First-principles data

Formula, Symmetry, Case, Theory, Remark, Result, experiment
MgY3GaSi, "I4/mmm, no. 139", -, GGA-PBEsol, -, D(E) averaged from about 0.4 eV below to about 0.4 eV above EF 0.702 states/eV per atom; arithmetic mean of the Voigt and Reuss shear moduli 23.01 GPa; Young's modulus (Voigt–Reuss–Hill average) 61.30 GPa; highest Γ-point phonon frequency of the simulation cell 237.8 cm⁻¹; mixing energy relative to MgY3Ga2 and MgY3Si2 in the P4/mmm structure 1.636 meV per atom; Poisson's ratio (Voigt–Reuss–Hill average) 0.332, -
15R-ZnS, "R3m, no. 160", +2.4% [11-20] uniaxial strain, r2SCAN meta-GGA, without LO-TO splitting, ω_max(Γ) 338 cm⁻¹, unstrained ZnS (F-43m): highest zone-centre phonon 277 cm⁻¹ (Raman scattering at room temperature)
rock-salt HfN, -, -, HSE06 hybrid DFT, -, D(E) averaged from about 0.4 eV below to about 0.4 eV above EF 0.249 states/eV per atom, -
Ti3InB, "Pm-3m, no. 221", -, GGA-PBEsol, -, volume 16 A^3/atom, -
Ga3AlAsBi3, Pmm2, -, PET-OMat-S (machine-learned potential), without LO-TO splitting, ω_max(Γ) 291 cm⁻¹, -
B3NP2, "Imm2, no. 44", -, HLE17, -, effective mass of electrons 0.39 m0, -
HfMo4Se10, P-3m1, -, r2SCAN+rVV10, -, volumetric mass density 7.043 g/cc; mean nearest-neighbour distance 2.568 Å; unit-cell edge length a 3.428 Å; c 31.32 Å; mean Mo-site bond distance (CN = 6) 2.558 Å, -
Zr2TiCu, "P4/mmm, no. 123", -, PBEsol+DMFT, -, maximum long-time d-shell magnetic moment in the paramagnetic phase 0.100 μ_B; maximum instantaneous local moment of a d shell 1.636 μ_B; m*/m_band 1.046, -
CaMg2P2O8, "R-3, no. 148", -, r2SCAN meta-GGA, -, effective mass of electrons 0.44 m0, -
HfTa2N, "P4/nmm, no. 129", -, MACE-MPA-0 (machine-learned potential), -, bulk modulus 224 GPa, -
PbGeSi2O8, "Immm, no. 71", -, PET-OMat-S (machine-learned potential), -, volume 10 A^3/atom, -
CoPt3Si8, "Pm-3m, no. 221", -, SOGGA, -, D(E) averaged from about 0.4 eV below to about 0.4 eV above EF 0.184 states/eV per atom; highest Γ-point phonon frequency of the simulation cell 436.6 cm⁻¹; mixing energy relative to CoSi2 and PtSi2 in the Fm-3m structure -12.30 meV per atom, -
Pt3Cu2, "R-3m, no. 166", -, AM05, -, D(E) averaged from about 0.2 eV below to about 0.2 eV above EF 0.826 states/eV per atom, -
In2SnS, R-3m, -, DFT-LDA, -, D(E) averaged from about 0.2 eV below to about 0.2 eV above EF 0.430 states/eV per atom; average band velocity magnitude at EF 8.902 10⁵ m/s, -
Be4IrAl, "F-43m, no. 216", -, PET-OMAD-S (machine-learned potential), without LO-TO splitting, ω_max(Γ) 773 cm⁻¹, -
Ti6Ga2BC, "C2/m, no. 12", -, MS-PBEl, doubtful: it includes the strain energy of another functional's geometry, formation energy from the elements -0.6 eV/atom, -
Y2Cu3Zn, "Cm, no. 8", -, MACE-MPA-0 (machine-learned potential), -, volume 19 A^3/atom, -
Ga3AlAsSbP2, "Pmm2, no. 25", -, PET-MAD-S 1.6 (machine-learned potential), -, arithmetic mean of the Voigt and Reuss shear moduli 40.78 GPa; Young's modulus (Voigt–Reuss–Hill average) 101.6 GPa; highest Γ-point phonon frequency of the simulation cell 397.7 cm⁻¹; mixing energy relative to Ga3AlAsSb3 and Ga3AlAsP3 in the Pmm2 structure 28.60 meV per atom; Poisson's ratio (Voigt–Reuss–Hill average) 0.246; Vickers hardness (empirical model) 6.159 GPa, -
WNi3In2, "P4/mmm, no. 123", -, SevenNet-0 (machine-learned potential), doubtful: it relaxed to a cell whose proportions differ from the given one's by over 8%, formation energy from the elements 0.0 eV/atom, -
chalcopyrite LiInTe2, I-42d, +2.4% biaxial strain in the (110) plane, GGA-PBEsol, without LO-TO splitting, ω_max(Γ) 313 cm⁻¹, -
Os6AlSi, P4/mmm, -, HSE06 hybrid DFT, -, calculated bandgap energy 0.0 eV, -
Y4Fe4BC3, "I4mm, no. 107", -, GGA-PBEsol, -, D(E) averaged from about 0.4 eV below to about 0.4 eV above EF 0.879 states/eV per atom; arithmetic mean of the Voigt and Reuss shear moduli 65.86 GPa; Young's modulus (Voigt–Reuss–Hill average) 161.4 GPa; highest Γ-point phonon frequency of the simulation cell 596.3 cm⁻¹; mixing energy relative to YFeB and YFeC in the P4/nmm structure -3.866 meV per atom; Poisson's ratio (Voigt–Reuss–Hill average) 0.225, -
InGa5P3Sb3, "P3m1, no. 156", ε_biax = -3% in the (11-20) plane, GGA-PBEsol, without LO-TO splitting, ω_max(Γ) 366 cm⁻¹, -
CsPbAlCl6, "P312, no. 149", -, MACE-MPA-0+D3(BJ) (machine-learned potential), without LO-TO splitting, ω_max(Γ) 324 cm⁻¹, -
Zr3P2O3, "Cmcm, no. 63", -, SevenNet-l3i5 (machine-learned potential), -, volume 18 A^3/atom, -
LaHBrI, R3m, at 1 GPa, HSE06+D3, -, volume 27 A^3/atom, -
Si2Ge3, "C2/m, no. 12", -, GFN1-xTB (tight binding), -, volume 23 A^3/atom, -
AlPOTe2Se, "P1, no. 1", -, DFT-LDA, doubtful: it includes the strain energy of another functional's geometry, mixing energy relative to AlPOSe3 and AlPOTe3 in the P1 structure 8.838 meV per atom, -
Al4GeHfO10, "Amm2, no. 38", -, GGA-PBEsol, -, wavenumber of the lowest-lying optical phonon at the Brillouin zone centre (negative if imaginary) 121.9 cm⁻¹, -
GaAlN2, R3m, +1% biaxial strain in the (10-10) plane, RS-DDH+SOC, -, calculated bandgap energy 4.1 eV, -
Pb2GeSn, "Pmm2, no. 25", under 1.5 GPa, r2SCAN meta-GGA, -, longest Sn–X distance (X = first-shell neighbor) 2.856 Å; dilatation ΔV/V -3.549 %, -
Zr4SnPN2, "P-6m2, no. 187", -, MACE-MPA-0 (machine-learned potential), -, arithmetic mean of the Voigt and Reuss shear moduli 86.02 GPa; Young's modulus (Voigt–Reuss–Hill average) 220.4 GPa; elastic constant C11 265.2 GPa; elastic constant C12 107.3 GPa; elastic constant C13 123.6 GPa; elastic constant C33 274.9 GPa, -